Calculated properties

Crystal & Symmetry & expt. & Functional & Calculated E_g [eV] \\
\hline
alpha-GeTe & R3m & optical gap 0.5 eV & HSE06 & 0.77 \\
tetragonal NaCd2GaTe4 & I-42m & - & r²SCAN+rVV10 & 1.41 \\
monoclinic Ba3TeO6 & P2_1/c & - & HSE06 & 5.26 \\
Na2Nb4O11 & R-3c & Na2Nb4O11 (C2/c): band gap 3.6 eV (powder) & HSE06 & 4.16 \\
Ba4As2Te & I-42d & - & r²SCAN+rVV10 & 1.44 \\
β-Ga2Se3 & - & band gap 1.98 eV (β, 300 K, indirect, optical absorption) & DD-r²SCANH with spin-orbit coupling & 2.35 \\
La2AlVO6 & C2/m & - & r²SCAN+U & 1.27 \\
triclinic BaAl2HfO6 & P-1 & - & HSE06 & 6.52 \\